ZrNiAl-type SnPtLa was studied in r2SCAN+rVV10, where its computed energy gap equals 0.00 eV.
In the lab, Mg2GeO4 (spinel, Fd-3m) shows an optical gap of 5.1 eV (film, spectroscopic ellipsometry). Within DD-RSH-CAM with spin-orbit coupling, Mg2GeO4 (magnesium orthogermanate) (space group C2/m) is found to have a computed energy gap of 6.59 eV.
Within HSE06, NiY2RaO5 (space group Immm) is found to have a computed energy gap of 3.92 eV.
Bi2Sr3O (space group Pbam) was studied in HSE06 (remark: without spin-orbit coupling), where its computed energy gap equals 0.10 eV.
LaSb3O9 (space group Cmcm) was studied in HSE06, where its computed energy gap equals 3.59 eV.
Within r2SCAN, ZnSr3K3 (space group Imm2) is found to have a computed energy gap of 0.00 eV.
Within r2SCAN, half-Heusler TiFeTe is found to have a computed energy gap of 1.28 eV.
When ZrS3 (P21/m) is measured, the optical gap is 2.2 eV (ZrSe3 type, optical absorption). ZrS3 (zirconium trisulphide) (space group P2_1/m) was studied in HSE06, where its computed energy gap equals 1.99 eV.
AlGeO3 (space group P-31m) was studied in HSEsol, where its computed energy gap equals 5.18 eV.
Within HSE06+D3, ordered MoTe1.5Se0.5 (space group P3m1) is found to have a computed energy gap of 0.77 eV.
Measurements on ZnCa2N2 (I4/mmm) find a band gap of 1.6 eV (crystalline ZnCa2N2, powder). Within HSE06, ZnCa2N2 (space group I4/mmm) is found to have a computed energy gap of 1.67 eV.
(CH3NH3)2ZnBr4 (space group Cmce) was studied in HSE06+D3, where its computed energy gap equals 3.97 eV.
Within r2SCAN, ZnAg2GeTe4 (space group I-4) is found to have a computed energy gap of 0.39 eV.
Experiment gives TaFeSr2O6 (alloy, Pnma) a band gap of 2.08 eV (nanostructure, diffuse reflectance). TaFeSr2O6 (space group P2_1/c) was studied in HSE06, where its computed energy gap equals 3.65 eV.
HoRh3Si7 (space group R-3c) was studied in r2SCAN+rVV10 (remark: 4f levels left out), where its computed energy gap equals 0.00 eV.
Within r2SCAN, AuRu2Zr (space group P4/mmm) is found to have a computed energy gap of 0.00 eV.